First-principles data

1. 4H-ZnS: PBE volume 20.1 Å³/atom; vs measured: volume = 19.81 Å³/atom (4-layer polytype, diffraction)
2. Ca1 Cl1 N1 Sr1 [R3m], (0001)-plane biaxial strain: +3.6%: PET-OMAD-S (machine-learned potential) volume 21.3 Å³/atom
3. Li2CdPb [F-43m]: PBE+D3(BJ) volume 20.1 Å³/atom; vs measured: volume = 19.97 Å³/atom (diffraction)
4. Cd2 Te3 Zn1 [Cm], +0.5% uniaxial deformation along [001]: PBE volume 34.0 Å³/atom
5. Cu1 Sn1 [P6/mmm], (0001)-plane biaxial strain: -1.2%: SevenNet-0 (machine-learned potential) volume 19.4 Å³/atom; vs measured: unstrained Cu1 Sn1 (P63/mmc): volume = 19.33 Å³/atom (diffraction)
6. La2O2Se [P-3m1], +1% biaxial strain in the (10-10) plane: PET-OMAD-S (machine-learned potential) volume 20.6 Å³/atom; vs measured: unstrained La2O2Se (P-3m1): volume = 20.44 Å³/atom (diffraction)
7. PbFCl-type BaFCl: PBE volume 24.3 Å³/atom; vs measured: volume = 23.56 Å³/atom (diffraction)
8. Cd2NbVO7 [Ima2]: PBE+U volume 12.7 Å³/atom
9. Ge2ZrNbO6 [P4/mmm]: PBE volume 13.5 Å³/atom
10. Co2 Fe2 Ni1 Pd1 [P4/mmm]: MACE-MPA-0 (machine-learned potential) volume 12.2 Å³/atom
11. C2 Nb1 Zr1 [P4/mmm]: PET-MAD-S 1.6 (machine-learned potential) volume 12.1 Å³/atom
12. N2 Si1 Zn1 [P-6m2]: rVV10 volume 12.3 Å³/atom
13. Ca1 Ga2 S4 [Cccm], +1.5% uniaxial deformation along [100]: PBEsol volume 21.5 Å³/atom; vs measured: unstrained Ca1 Ga2 S4 (P21/c): volume = 22.55 Å³/atom (270 K, diffraction)
14. zincblende HgSe: LDA volume 28.2 Å³/atom; vs measured: volume = 27.98 Å³/atom (diffraction)
15. HgS [P63mc], +2% uniaxial strain along [11-20]: SevenNet-l3i5 (machine-learned potential) volume 27.2 Å³/atom; vs measured: unstrained HgS (F-43m): volume = 25.05 Å³/atom (diffraction)
16. 10H-SiC [P3m1], at 5 GPa: Tersoff (force field) volume 9.9 Å³/atom; vs measured: SiC (P3m1) at ambient pressure: volume = 10.34 Å³/atom (diffraction)
17. B1 CdTe: PBE volume 28.5 Å³/atom; vs measured: CdTe (F-43m): volume = 34.01 Å³/atom (diffraction)
18. C2 Co3 Fe3 Zn2 [P4mm], (001)-plane biaxial strain: +2%: SevenNet-l3i5 (machine-learned potential) volume 10.9 Å³/atom
19. Ba2 La1 O6 Ta1 [R-3]: PW91 volume 16.4 Å³/atom
20. K1 La1 O6 Ti2 [Pmm2], -2.4% uniaxial deformation along [001]: PBE volume 12.2 Å³/atom
21. SnSi4CGe4 [R3m]: LAK volume 21.3 Å³/atom
22. hcp Pd: RPBE volume 15.8 Å³/atom; vs measured: Pd (Fm-3m): volume = 14.75 Å³/atom (diffraction)
23. Ba1 Mn1 Sb2 [I4/mmm], (001)-plane biaxial strain: -1.2%: MACE-MPA-0 (machine-learned potential) (remark: not the ground state) volume 30.4 Å³/atom; vs measured: unstrained Ba1 Mn1 Sb2 (I4/mmm): volume = 31.22 Å³/atom (diffraction)
24. CoNiAl [P3m1], -0.75% biaxial strain in the (10-10) plane: MACE-MPA-0 (machine-learned potential) volume 11.8 Å³/atom
25. Cd5 Hg1 S5 Se1 [P31m]: PBEsol volume 25.3 Å³/atom
26. Al2 In1 Sb3 [P3m1]: PET-OMAD-S (machine-learned potential) volume 30.8 Å³/atom
27. C15 SrPt2: PBEsol volume 19.4 Å³/atom
28. α-Bi2O3, (010)-plane biaxial strain: +1.5%: r2SCAN volume 16.9 Å³/atom; vs measured: unstrained Bi2O3 (P21/c): volume = 16.47 Å³/atom (diffraction)
29. Al2 Ga3 In1 N6 [P3m1]: PET-MAD-S 1.6 (machine-learned potential) volume 11.7 Å³/atom
30. Ge4 Si3 Sn1 [P-43m], (111)-plane biaxial strain: -1.5%: PBEsol volume 22.5 Å³/atom
31. IrCo [R-3m], +3.6% uniaxial strain along [11-20]: LDA volume 12.4 Å³/atom
32. NaLiMg2F6 [Amm2], at 5 GPa: LDA volume 9.4 Å³/atom